orthorhombic Ba<sub>2</sub>HfOS<sub>3</sub> (Immm, orthorhombic)
functional: PBEsol
remark: without LO-TO splitting
highest-frequency Γ mode without LO–TO splitting: 395 cm^-1

tetragonal K-Mg-Bi compound KMg<sub>4</sub>Bi<sub>3</sub> (P4/mmm, tetragonal)
functional: PBEsol
remark: without LO-TO splitting
highest-frequency Γ mode without LO–TO splitting: 257 cm^-1

SrCaN4 (C2), +1% uniaxial strain along [010]
functional: MACE-MPA-0 (machine-learned potential)
remark: without LO-TO splitting
highest-frequency Γ mode without LO–TO splitting: 1476 cm^-1

rhombohedral Pb<sub>3</sub>Ta<sub>2</sub>O<sub>8</sub> (lead tantalum oxide) (R-3m, rhombohedral), on the lattice of Ba3Ta2O8
functional: PBEsol
remark: without LO-TO splitting
highest-frequency Γ mode without LO–TO splitting: 863 cm^-1

trigonal GeSn<sub>10</sub>C (P3m1, trigonal)
functional: PBEsol
remark: without LO-TO splitting
highest-frequency Γ mode without LO–TO splitting: 509 cm^-1

tetragonal V-Ru-Zn compound V<sub>2</sub>Ru<sub>3</sub>Zn (P4/mmm, tetragonal)
functional: PBEsol
remark: without LO-TO splitting
highest-frequency Γ mode without LO–TO splitting: 304 cm^-1

rhombohedral Hg<sub>4</sub>ZnS<sub>5</sub> (mercury zinc sulfide) (R3m, rhombohedral)
functional: r2SCAN
remark: without LO-TO splitting
highest-frequency Γ mode without LO–TO splitting: 319 cm^-1

cubic Cd<sub>3</sub>GeN (Pm-3m, cubic), on the lattice of Mg3GeN
functional: HSE06
remark: without LO-TO splitting
highest-frequency Γ mode without LO–TO splitting: 604 cm^-1

orthorhombic GaAlSb<sub>2</sub> (gallium aluminum antimonide) (Pmm2, orthorhombic)
functional: r2SCAN
remark: without LO-TO splitting
highest-frequency Γ mode without LO–TO splitting: 331 cm^-1

orthorhombic Mg<sub>2</sub>GeO<sub>4</sub> (Imma, orthorhombic)
functional: HSE06
remark: without LO-TO splitting
highest-frequency Γ mode without LO–TO splitting: 813 cm^-1
measured: Mg2GeO4 (Fd-3m): highest zone-centre phonon = 777 cm⁻¹ (powder, Raman)

Ag7Sn (Fm-3m), +1% biaxial strain in the (111) plane
functional: SevenNet-0 (machine-learned potential)
remark: without LO-TO splitting
highest-frequency Γ mode without LO–TO splitting: 150 cm^-1

rhombohedral Pd<sub>3</sub>Se<sub>2</sub> (palladium selenide) (R32, rhombohedral), at 2.5 GPa
functional: MACE-MPA-0 (machine-learned potential)
remark: without LO-TO splitting
highest-frequency Γ mode without LO–TO splitting: 152 cm^-1

Mn2OsC6As6 (P-31m)
functional: PBEsol
remark: without LO-TO splitting
highest-frequency Γ mode without LO–TO splitting: 1088 cm^-1

rhombohedral In<sub>2</sub>Ga<sub>3</sub>P<sub>4</sub>Sb (R3m, rhombohedral), -0.8% biaxial strain in the (0001) plane
functional: r2SCAN
remark: without LO-TO splitting
highest-frequency Γ mode without LO–TO splitting: 371 cm^-1

monoclinic CaMnSe<sub>2</sub>O<sub>8</sub> (C2/m, monoclinic), on the lattice of CaMnS2O8
functional: HSE06
remark: without LO-TO splitting
highest-frequency Γ mode without LO–TO splitting: 999 cm^-1

monoclinic RuO<sub>4</sub> (ruthenium oxide) (C2/c, monoclinic), at 1.5 GPa
functional: MACE-MPA-0+D3(BJ) (machine-learned potential)
remark: without LO-TO splitting
highest-frequency Γ mode without LO–TO splitting: 939 cm^-1

orthorhombic V-Pt compound V<sub>2</sub>Pt (Fmmm, orthorhombic), on the lattice of V2Ni
functional: HSE06
remark: without LO-TO splitting
highest-frequency Γ mode without LO–TO splitting: 392 cm^-1

tetragonal Sn<sub>3</sub>Si<sub>7</sub> (tin silicide) (I-4m2, tetragonal), +3% uniaxial strain along [110], other dimensions held
functional: r2SCAN
remark: without LO-TO splitting
highest-frequency Γ mode without LO–TO splitting: 447 cm^-1

orthorhombic Hf<sub>4</sub>N<sub>3</sub>O (Cmmm, orthorhombic)
functional: HSE06
remark: without LO-TO splitting
highest-frequency Γ mode without LO–TO splitting: 655 cm^-1

monoclinic Ca<sub>2</sub>MoO<sub>5</sub> (calcium molybdenum oxide) (C2, monoclinic), at 3 GPa
functional: PBEsol
remark: without LO-TO splitting
highest-frequency Γ mode without LO–TO splitting: 805 cm^-1

cubic ZnTe (zinc telluride) (F-43m, cubic), +1.5% shear strain between [001] and [110]
functional: r²SCAN+D3(BJ)-ATM
remark: without LO-TO splitting
highest-frequency Γ mode without LO–TO splitting: 182 cm^-1
measured: unstrained ZnTe (zinc blende, F-43m): highest zone-centre phonon = 177 cm⁻¹ (single crystal, 300 K, off-resonance Raman)

tetragonal ScPt<sub>5</sub>Si (scandium platinum silicide) (P4/mmm, tetragonal)
functional: PBEsol
remark: without LO-TO splitting
highest-frequency Γ mode without LO–TO splitting: 379 cm^-1

tetragonal Rb<sub>2</sub>CaMgAs<sub>2</sub> (rubidium calcium magnesium arsenide) (P-4m2, tetragonal), on the lattice of Rb2CaMgSb2
functional: r2SCAN
remark: without LO-TO splitting
highest-frequency Γ mode without LO–TO splitting: 220 cm^-1

Co7Cu (Fm-3m)
functional: PBEsol
remark: without LO-TO splitting
highest-frequency Γ mode without LO–TO splitting: 297 cm^-1

hexagonal LiIO<sub>3</sub>
functional: r2SCAN
remark: without LO-TO splitting
highest-frequency Γ mode without LO–TO splitting: 816 cm^-1
measured: highest zone-centre phonon = 848 cm⁻¹ (single crystal, E1 polar mode, Raman)

rhombohedral In<sub>4</sub>AlPAs<sub>4</sub> (R3m, rhombohedral), -2% uniaxial strain along [11-20]
functional: HSE06
remark: without LO-TO splitting
highest-frequency Γ mode without LO–TO splitting: 367 cm^-1

La3RuZn2 (P4/mmm), -0.8% biaxial strain in the (001) plane
functional: HSE06
remark: without LO-TO splitting
highest-frequency Γ mode without LO–TO splitting: 139 cm^-1

rhombohedral Pd-Ag compound Pd<sub>2</sub>Ag<sub>3</sub> (R-3m, rhombohedral)
functional: r2SCAN
remark: without LO-TO splitting
highest-frequency Γ mode without LO–TO splitting: 192 cm^-1

tetragonal Cu<sub>2</sub>CdSiSe<sub>4</sub> (I-42m, tetragonal)
functional: PET-OMat-S+D3(BJ) (machine-learned potential)
remark: without LO-TO splitting
highest-frequency Γ mode without LO–TO splitting: 411 cm^-1

trigonal Ga<sub>5</sub>AlN<sub>2</sub>P<sub>4</sub> (P3m1, trigonal)
functional: r2SCAN
remark: without LO-TO splitting
highest-frequency Γ mode without LO–TO splitting: 639 cm^-1

trigonal InAl<sub>2</sub>N<sub>3</sub> (indium aluminum nitride) (P3m1, trigonal), -2% uniaxial strain along [0001]
functional: PBEsol
remark: without LO-TO splitting
highest-frequency Γ mode without LO–TO splitting: 799 cm^-1

anti-CdI2-type Ti<sub>2</sub>O (P-3m1, trigonal), +4.5% shear strain between [11-20] and [1-100]
functional: HSE06
remark: without LO-TO splitting
highest-frequency Γ mode without LO–TO splitting: 515 cm^-1